Computed values

Crystal	Symmetry	System	Functional	Remark	Result	experiment
CoNiSi<sub>4</sub>	#123	(101) face, t<sub>film</sub> = 6.2 Å	DFT (PBE)	-	work function Φ 4.97 eV	-
Ge<sub>4</sub>MoSi<sub>4</sub>W<sub>3</sub>	#107	-	r2SCAN+SOC	-	D(E) averaged from about 0.4 eV below to about 0.4 eV above E<sub>F</sub> 0.146 states/eV per atom	-
ordered PtGe<sub>0.5</sub>Si<sub>0.5</sub>	#26	(010) face, t<sub>film</sub> = 6.1 Å	DFT (PBE)	-	surface energy σ 1.57 J/m^2	-
CoNbPb	#216	-	DFT (PBEsol)	-	a-axis length 5.977 Å	-
Mg	Im-3m	-	DFT (PBEsol)	-	crystal density 1.804 g/cm3; mean interatomic distance between magnesium and its 8 nearest neighbouring atoms 3.075 Å	Mg (hex, P63/mmc): density 1.74 g/cm³
Ti2AlN	P63/mmc	(11-20) surface, 4.5 Å film	DFT-LDA	-	D(E) averaged from about 0.2 eV below to about 0.2 eV above E<sub>F</sub> 0.631 states/eV per atom	-
Co<sub>2</sub>Fe<sub>6</sub>Ni<sub>3</sub>Pt	#38	ruthenium on the iron site (site 2 of 3), 16.7% Ru doping	DFT-LDA	-	D(E) averaged from about 0.4 eV below to about 0.4 eV above E<sub>F</sub> 1.278 states/eV per atom; degree of spin polarisation around E<sub>F</sub> 1.34 %; net spin magnetisation per cell 15.04 μB; largest local spin magnetic moment μ<sub>spin</sub> 2.365 μB	-
CuGaSSe	P3m1	(11-20) surface, 3.9 Å film	DFT (PBEsol)	-	surface energy σ 0.24 J/m^2	-
LaNdO3	P3m1	-	DFT-LDA	-	largest local spin magnetic moment μ<sub>spin</sub> 2.803 μB	-
NaO<sub>4</sub>Pd<sub>3</sub>	#223	neutral palladium-on-sodium antisite, 32-atom simulation cell, with respect to the elemental phases	r2SCAN meta-GGA	-	ΔE<sub>f</sub> 4.64 eV	-
CdFPZn	#187	(11-20) face, t<sub>film</sub> = 6.1 Å	DFT (PBEsol)	-	theoretical E<sub>g</sub> (direct) 1.371 eV	-
Janus SSeSn	#156	free-standing 2D crystal, layer count 5	HSE06@PBE	-	theoretical E<sub>g</sub> (direct) 1.297 eV	-
HfZrNiP	P21/m	(010) surface, 7.2 Å film	DFT (PBEsol)	-	work function Φ 3.71 eV	-
CdPbTe<sub>2</sub>	#166	(11-20) face, t<sub>film</sub> = 11.2 Å	DFT (PBE)	-	EA 4.56 eV	-
monoclinic zirconium dioxide	-	(001) face, t<sub>film</sub> = 10.6 Å	DFT (PBE)	-	EA 3.21 eV	ZrO2 (phase not stated): electron affinity 2.4 eV
CHfN<sub>2</sub>Zr<sub>2</sub>	#156	hydrogen on the nitrogen site (next to 3 Hf and 3 Zr), 1/8 substitution	r2SCAN meta-GGA	-	a-axis length 3.260 Å; c-axis length 7.968 Å; ⟨d⟩ from the doped site to its 6 NNs 2.346 Å; relative change in mean atomic volume 0.035 %	-
S<sub>6</sub>Ta<sub>2</sub>W	#8	free-standing 2D crystal, layer count 2	DFT-LDA	-	work function Φ 6.17 eV	-
SnGe2Sb6Te12	-	sheet	PET-OMat-S (machine-learned potential)	doubtful: the cell and its end members may not have kept one structure	mixing energy relative to isostructural GeSb<sub>2</sub>Te<sub>4</sub> and SnSb<sub>2</sub>Te<sub>4</sub> sheets 1.192 meV atom⁻¹	-
InSe<sub>4</sub>Ta<sub>4</sub>Te<sub>4</sub>	#216	(001) face, t<sub>film</sub> = 16.8 Å	DFT (PBEsol)	doubtful: it includes the strain energy of another functional's geometry	surface energy σ 0.32 J/m^2	-
C<sub>3</sub>Ta<sub>3</sub>Ti	#160	(11-20) face, t<sub>film</sub> = 7.7 Å	DFT-LDA	-	work function Φ 4.12 eV	-
ordered W<sub>0.5</sub>Mo<sub>0.5</sub>Se<sub>2</sub>	#59	-	HSE06+D3(BJ)-ATM	-	theoretical band gap E<sub>g</sub> 1.27 eV	W0.5Mo0.5Se2 (monolayer, P63/mmc): optical gap 1.65 eV (monolayer, 12 K, photoluminescence)
oP10-iron tetraboride	-	(001) face, t<sub>film</sub> = 7.5 Å	SevenNet-l3i5 (machine-learned potential)	-	surface energy σ 3.07 J/m^2	-
Ag<sub>2</sub>Al<sub>3</sub>Cu	#156	-	DFT (PBE)	-	a-axis length 2.911 Å; c-axis length 13.08 Å	-
TaNbAsP	Imm2	(010) surface, 5.1 Å film	DFT (PBE)	-	surface energy σ 2.52 J/m^2	-